NiAs-type MgTe in P63/mmc, +4.5% biaxial strain in the (0001) plane, other dimensions held / LDA (VWN) / hole mass (harmonic mean over directions) 0.209 m_e
SnSi3O8 in C2, +4.5% biaxial strain in the (001) plane / DFT (PBEsol) (remark: doubtful: the cells may differ in a second way, such as a distortion that only some of them made, so their differences needn't come from the stated change) / hole mass (harmonic mean over directions) 3.680 m_e / energy relative to the unstrained cell 2.371 meV/atom
orthorhombic GeS in Pnma, #62, sheared by +5.4% between the [010] and [001] axes / rev-vdW-DF2 / hole mass (harmonic mean over directions) 0.397 m_e / median energy of the optical transitions 3.642 eV / energy relative to the unstrained cell 8.382 meV/atom / shear stress 2.368 GPa; vs experimental value: unstrained GeS (orthorhombic layered, Pnma): hole mass = 1.59 m_e (along b, 77 K, ARPES)
BN in R3m, #160 / DFT (PBEsol) / hole mass (harmonic mean over directions) 0.695 m_e
anatase TiO₂, sheared by +0.75% between the [001] and [110] axes / hybrid DFT (HSE06) (remark: doubtful) / hole mass (harmonic mean over directions) 1.413 m_e; vs experimental value: unstrained TiO2 (anatase, I41/amd): hole mass = 0.8 m_e (298 K)
PbCd₆Te₇ in R3m, #160 / DFT (PBEsol) / hole mass (harmonic mean over directions) 0.297 m_e
Li₂AgF₃ in P3̄m1, #164 / LAK (remark: doubtful: the cell isn't fully relaxed) / hole mass (harmonic mean over directions) 2.939 m_e / median energy of the optical transitions 10.74 eV
HgCoC₄N₄Se₄ in I4̄, #82 / DFT (PBEsol) (remark: doubtful) / hole mass (harmonic mean over directions) 2.236 m_e
Na₄CuCl₅ in R3m, #160 / DFT (r2SCAN) / hole mass (harmonic mean over directions) 1.962 m_e
Rb₂CaMgSb₂ in P4̄m2, #115, +1% uniaxial deformation along [001] / DFT (r2SCAN) (remark: doubtful) / hole mass (harmonic mean over directions) 0.880 m_e
Ca₂SF₂ in P3̄m1, #164 / DFT-LDA (remark: doubtful) / hole mass (harmonic mean over directions) 1.093 m_e
Cu2CdTiTe4 in I-42m / N12 / hole mass (harmonic mean over directions) 1.036 m_e
ordered Cs₀.₅Na₀.₅Br in P4/nmm, #129, (001) biaxial strain, ε = +0.75% / hybrid DFT (HSE06) (remark: doubtful) / hole mass (harmonic mean over directions) 1.310 m_e
SrTaBr7 in P21/m / DFT-LDA (remark: doubtful: the cells may differ in a second way, such as a distortion that only some of them made, so their differences needn't come from the stated change) / hole mass (harmonic mean over directions) 5.138 m_e
In₄Al₃N₇ in R3m, #160, constrained to the Sc₄Al₃N₇ lattice / DFT (PBEsol) / hole mass (harmonic mean over directions) 0.646 m_e
Fr₂NiH₄ in I4/mmm, #139, at p = 4.5 GPa / DFT (PBEsol) (remark: doubtful) / hole mass (harmonic mean over directions) 5.153 m_e
Na₄CdAs₂ in R3̄m, #166, (0001)-plane biaxial strain: +2.4%, cell clamped out of plane / DFT (PBEsol) / hole mass (harmonic mean over directions) 0.610 m_e / energy relative to the unstrained cell 5.030 meV/atom / mean in-plane stress, positive in tension 1.132 GPa
KAg2PSe4 in I222, on the lattice of KAu2PSe4 / rSCAN / hole mass (harmonic mean over directions) 0.467 m_e
GeH2Br2 in C2/m / MS2 (remark: doubtful) / hole mass (harmonic mean over directions) 1.710 m_e
Cs2CdSnTeSe3 in Cmm2 / DFT (PBEsol) / hole mass (harmonic mean over directions) 0.517 m_e / energy relative to the Cm order -0.716 meV/atom
PtN₂ in Pa3̄, #205, +1.5% uniaxial deformation along [001] / hybrid DFT (HSE06) (remark: doubtful) / hole mass (harmonic mean over directions) 0.273 m_e
C₄H₉NO₄S in Pc, #7 / r2SCAN+D3(BJ) / hole mass (harmonic mean over directions) 2.203 m_e
SiS₂ in C222₁, #20 / rev-vdW-DF2 / hole mass (harmonic mean over directions) 1.767 m_e
ZnN₆ in C2, #5, (010) biaxial strain, ε = +0.8% / DFT (r2SCAN) / hole mass (harmonic mean over directions) 1.731 m_e / energy relative to the unstrained cell -0.045 meV/atom / mean in-plane stress, positive in tension 0.252 GPa